Simulation summary

When Cd6S5Se in P3m1 is calculated with r2SCAN (remark: doubtful: it includes the strain energy of another functional's geometry), the E_form is -0.78 eV per atom.
We ran r2SCAN on ordered In0.5GaAl0.5O3 in R3 and found that its conduction-band effective mass is 0.28 m0.
When RbO3Br in R3m is calculated with GW (G0W0@PBE), the theoretical lowest direct band-gap energy E_dir is 6.764 eV.
We ran MACE-MPA-0+D3(BJ) (machine-learned potential) on Y3Si6N11 in P4bm (biaxially strained by -1.5% in the (001) plane) and found that its atomic volume is 11.5 A^3/atom.
We ran PBE on gallium phosphide (GaP) in R-3m (remark: doubtful: it includes the strain energy of another functional's geometry) and found that its E − EZB is 121.3 meV per atom.
We ran PBE on α-titanium in P63/mmc and found that its Debye characteristic temperature from elastic data is 393.1 K. Experiment gives it a Debye temperature of 420 K (α, calorimetric).
We ran LDA on dimanganese arsenide (Mn2As) in P4/nmm (in the ferromagnetic phase) and found that its net spin moment is 1.68 μB per atom.
We ran HSE06 on PbFCl-type yttrium oxychloride and found that its theoretical lowest direct band-gap energy E_dir is 6.531 eV.
When wurtzite aluminum antimonide (shear strain of +3% between the [1-100] and [0001] directions) is calculated with PBEsol (remark: doubtful), the mean electronic dielectric constant ε∞ is 11.77. When unstrained AlSb (cubic, F-43m) is measured, the electronic permittivity is 9.88.
When a two-dimensional structure of ReMoS4 (uniaxial strain of +1.6% in the sheet plane, transverse to the shortest primitive vector, no Poisson relaxation) is calculated with PBE, the average DOS within approximately ±0.2 eV of the Fermi level is 0.498 states/eV per atom.
We ran MACE-MPA-0 (machine-learned potential) on BaGa2O4 in Cc (remark: without LO-TO splitting) and found that its ω_max(Γ) is 740 cm⁻¹.
When AgBiSe2 in I41/amd is calculated with PET-OMat-S (machine-learned potential), the atomic volume is 25.4 A^3/atom. In experiments on AgBiSe2 (R-3m), the volume is 24.77 Å³/atom (diffraction).
We ran MACE-MPA-0 (machine-learned potential) on LiInHf2O6 in R3 and found that its atomic volume is 12.6 A^3/atom.
We ran WC on half-Heusler TaFeSb in F-43m and found that its E_form is -0.26 eV per atom.
We ran PBEsol on MnCdTe2 in R3m (↑↓↑↓ spin stacking of (10-11) planes) and found that its ρ_calc is 5.542 g/cm³ and its ⟨dNN⟩ is 2.700 angstrom.
We ran MACE-MPA-0 (machine-learned potential) on wurtzite SiGe in P63mc and found that its atomic volume is 21.9 A^3/atom.